[r²SCAN+U] AsFeO4 in P3121: density = 3.66 g/cm³, energy above competing phases = 24 meV/atom; vs lab value: AsFeO4 (monoclinic, P21/c): density = 4.32 g/cm³ (single crystal, specific gravity)
[PBE] Ba2Ge in Fm-3m: volume = 43.1 Å³ per atom; vs lab value: Ba2Ge (Pnma): volume = 38.42 Å³/atom (diffraction)
[r²SCAN+U] MnV5O6 in C2/m: formation energy = -2.09 eV per atom
[r²SCAN+D4] Br3Lu2O3Sb in C2/m: magnetic moment = 0.00 μB per atom
[r²SCAN+rVV10] layered alpha-AlLiO2: bulk modulus = 159 GPa
[r²SCAN+rVV10] Cs3(OH)3·2H2O in Imm2: volume = 13.5 Å³ per atom
[r2SCAN] Cu2HfSc in Fm-3m: bulk modulus = 118 GPa
[r²SCAN+rVV10] AuCl in I41/amd: magnetic moment = 0.00 μB per atom
[r²SCAN+U] Ag2O6RuV in R-3: density = 6.26 g/cm³, energy above competing phases = 19 meV/atom
[PBE] BaNi2(AsO4)2 in R-3: volume = 13.5 Å³ per atom; vs lab value: volume = 12.82 Å³/atom (diffraction)
[PBE] BMnW in Pnma: largest atomic moment = 1.42 μB, magnetisation = 0.55 T, size of the spin polarisation at Fermi level = 23 %, lead of parallel spins over the best other order = 33 meV per magnetic atom
[r²SCAN+rVV10] CsIn2NaTe4 in I422: formation energy = -0.79 eV per atom
[LAK] AlKMgP2 in C2/m: volume = 23.8 Å³ per atom
[r2SCAN] F2OPd2 in C2/c: formation energy = -1.06 eV per atom
[r²SCAN+U] Al2BeO6V in Pna21: density = 4.02 g/cm³, energy above competing phases = 25 meV/atom
[an independent-particle absorption spectrum (r²SCAN+rVV10, shifted to HSE06's gap)] NaAgHgO2 in Cc, gap: HSE06, wavelength: 589, thickness: 500: computed height of the onset of absorption above the band gap = 0.46 eV, spread of the onset of absorption between polarisations = 0.01 eV, absorption coefficient at 589 nm = 5.58 per μm, limiting solar efficiency of a film 500 nm thick = 17.9 %
[r2SCAN] MnIr3Si2 in P21/m: shear modulus = 64 GPa, Young's modulus = 172 GPa
[r2SCAN] AlH2In3Te4 in P2/m: magnetic moment = 0.00 μB per atom
[r²SCAN+U] CrCuMnO4 in P2/m: formation energy = -1.74 eV per atom
[r²SCAN linear response] Cr4CuFeSe8 in F-43m: magnon bandwidth by linear response = 109 meV, Curie-Weiss temperature by linear response = -206 K, spin-wave stiffness by linear response = 275 meV Å², mean-field Curie temperature by linear response = 424 K
[PBE] B4LuO12Sc3 in R32: magnetic moment = 0.00 μB per atom
[r²SCAN+rVV10] SrMnO2 in P3121: density = 4.86 g/cm³, cohesive energy = 5.26 eV/atom
[a learned potential, on a structure that the potential relaxed and DFT didn't] GeLiRuZn in F-43m: volume by a learned potential, on a structure that it relaxed and DFT didn't = 13.31 Å³ per atom, formation energy by a learned potential, on a structure that it relaxed and DFT didn't = -0.223 eV per atom, energy above rivals by a learned potential, on a structure that it relaxed and DFT didn't = 71 meV per atom
[r²SCAN+rVV10] AgKTe2Zn in Cmme: volume = 28.8 Å³ per atom
[r²SCAN+U] CaCrF6 in R-3: formation energy = -3.27 eV per atom
[a test of r²SCAN+rVV10's magnetic order (no splitting calculated)] FeTaO4 in P2/c: mean altermagnetic splitting in HSE06 = 0.000 eV
[r2SCAN] Ba4BiO12Pb3 in P2/m: magnetic moment = 0.00 μB per atom
[r2SCAN] B2CsO6Ta in Amm2: magnetic moment = 0.00 μB per atom
[r2SCAN] Co2NiAl2 in I4/mmm: formation energy = -0.43 eV per atom
[r2SCAN] AsNaO6Ru in C2: volume = 12.3 Å³ per atom
[r²SCAN+rVV10] La2HfSeS4 in Pmc21: magnetic moment = 0.00 μB per atom
[r2SCAN] Cr2O5V in C2/c: volume = 9.9 Å³ per atom